r2SCAN meta-GGA run on hexagonal trisodium antimonide (P63/mmc, No. 194), (0001) biaxial strain, ε = +1% finished: harmonic average of the effective mass of holes over crystal directions = 0.347 m_e, E_strain = 0.817 meV/atom, mean in-plane normal stress in the tension-positive convention = 0.523 GPa
DFT (PBEsol) run on clausthalite (lead monoselenide), [001] axis strained uniaxially by +1.2% (remark: doubtful: the gap is so narrow that the bands may be inverted) finished: harmonic average of the effective mass of holes over crystal directions = 0.092 m_e; vs experiment: unstrained PbSe (Fm-3m): hole mass 0.34 m_e (300 K)
vdW-DF-C09 run on HfPtSi (F-43m, No. 216), (001) biaxial strain, ε = +2.4% finished: harmonic average of the effective mass of holes over crystal directions = 0.410 m_e, E_strain = 14.74 meV/atom, mean in-plane normal stress in the tension-positive convention = 5.233 GPa
GLLB-SC run on calcium difluoride (CaF2) (Fm-3m, No. 225) finished: harmonic average of the effective mass of holes over crystal directions = 2.502 m_e
DFT (PBEsol) run on zinc blende boron nitride, -3% equibiaxial strain in (110), other strain components zero finished: harmonic average of the effective mass of holes over crystal directions = 0.520 m_e, E_strain = 37.72 meV/atom, mean in-plane normal stress in the tension-positive convention = -35.91 GPa
DFT (PBE) run on zinc-blende BP (F-43m), at 20 GPa finished: harmonic average of the effective mass of holes over crystal directions = 0.283 m_e, Hill shear modulus = 185.1 GPa, E_VRH = 439.2 GPa, C11 = 425.3 GPa, C12 = 137.2 GPa; vs experiment: BP (F-43m) at ambient pressure: shear modulus 136 GPa, Young's modulus 362 GPa (polycrystal, nanoindentation), C12 100 GPa (293 K); BP (cubic, F-43m) at ambient pressure: C11 315 GPa (single crystal, 298 K)
LAK run on rock-salt SrS (Fm-3m) finished: harmonic average of the effective mass of holes over crystal directions = 0.607 m_e
DFT-LDA run on In2Na3S6Sc (C2/m, No. 12) (remark: doubtful) finished: harmonic average of the effective mass of holes over crystal directions = 1.061 m_e
DFT-LDA run on zinc blende aluminum monophosphide finished: harmonic average of the effective mass of holes over crystal directions = 0.345 m_e, Hill shear modulus = 46.99 GPa, E_VRH = 120.0 GPa, C11 = 131.7 GPa, C12 = 68.54 GPa
DFT (PBE) run on hawleyite (cadmium monosulfide), under 4 GPa finished: harmonic average of the effective mass of holes over crystal directions = 0.294 m_e; vs experiment: CdS (P63mc) at ambient pressure: hole mass 0.8 m_e (300 K)
DFT (PBEsol) run on C2SiTi (R3m, No. 160) finished: harmonic average of the effective mass of holes over crystal directions = 1.373 m_e
r2SCAN meta-GGA run on InN2Sc (P3m1, No. 156) finished: harmonic average of the effective mass of holes over crystal directions = 0.560 m_e
DFT (PBEsol) run on anatase titanium(IV) oxide (I41/amd, No. 141) finished: harmonic average of the effective mass of holes over crystal directions = 1.401 m_e, Hill shear modulus = 57.14 GPa, E_VRH = 155.8 GPa, C11 = 357.9 GPa, C12 = 153.7 GPa; vs experiment: hole mass 0.8 m_e (anatase); TiO2 (phase not stated): shear modulus 111 GPa; TiO2 (rutile, P42/mnm): Young's modulus 282 GPa (polycrystal, 298 K)
DFT (PBE) run on zinc blende ZnSe, (001) biaxial strain, ε = +0.75% finished: harmonic average of the effective mass of holes over crystal directions = 0.230 m_e, E_strain = 0.606 meV/atom, mean in-plane normal stress in the tension-positive convention = 0.541 GPa; vs experiment: unstrained ZnSe (zincblende, F-43m): hole mass 0.6 m_e
DFT-LDA run on NaSbN2 (R-3m) finished: harmonic average of the effective mass of holes over crystal directions = 1.731 m_e
DFT-LDA run on dilithium cyanamide (Li2CN2) (I4/mmm, No. 139), (001) biaxial strain, ε = +3% finished: harmonic average of the effective mass of holes over crystal directions = 1.079 m_e, E_strain = 3.799 meV/atom, mean in-plane normal stress in the tension-positive convention = 2.005 GPa
DFT-LDA run on B4 zinc monoxide, +2.25% equibiaxial strain in (0001), other strain components zero finished: harmonic average of the effective mass of holes over crystal directions = 0.483 m_e, E_strain = 12.97 meV/atom, mean in-plane normal stress in the tension-positive convention = 7.788 GPa; vs experiment: unstrained ZnO (wurtzite, P63mc): hole mass 0.59 m_e (single value)
WC run on InAlN2 (R3m) finished: harmonic average of the effective mass of holes over crystal directions = 0.335 m_e
DFT (PBEsol) run on GaN4ScY2 (R-3m, No. 166) finished: harmonic average of the effective mass of holes over crystal directions = 0.561 m_e, Hill shear modulus = 86.81 GPa, E_VRH = 225.6 GPa, C11 = 334.2 GPa, C12 = 132.8 GPa
DFT (PBEsol) run on HgMgS2 (P-4m2, No. 115), [001] axis strained uniaxially by -2% finished: harmonic average of the effective mass of holes over crystal directions = 0.338 m_e, Hill shear modulus = 16.27 GPa, E_VRH = 44.68 GPa, C11 = 91.27 GPa, C12 = 40.71 GPa
AM05 run on C2GeSi (P-4m2, No. 115) finished: harmonic average of the effective mass of holes over crystal directions = 0.408 m_e
DFT (PBEsol) run on Cl3IK4 (Pm-3m, No. 221) finished: harmonic average of the effective mass of holes over crystal directions = 1.232 m_e, Hill shear modulus = 8.43 GPa, E_VRH = 21.49 GPa, maximum zone-centre vibrational frequency of the computational cell = 177.4 cm-1, excess enthalpy over a mechanical mixture of Fm-3m KCl and Fm-3m KI = 44.85 meV/atom, Poisson's ratio (Voigt–Reuss–Hill average) = 0.274
PBEsol+D3(BJ) run on potassium lanthanum sulfide (KLaS2) (R-3m, No. 166) finished: harmonic average of the effective mass of holes over crystal directions = 0.765 m_e
LAK run on ZnTe (F-43m), +1% biaxial strain in the (001) plane, other dimensions held finished: harmonic average of the effective mass of holes over crystal directions = 0.232 m_e, E_strain = 1.948 meV/atom, mean in-plane normal stress in the tension-positive convention = 0.790 GPa; vs experiment: unstrained ZnTe (zincblende, F-43m): hole mass 0.65 m_e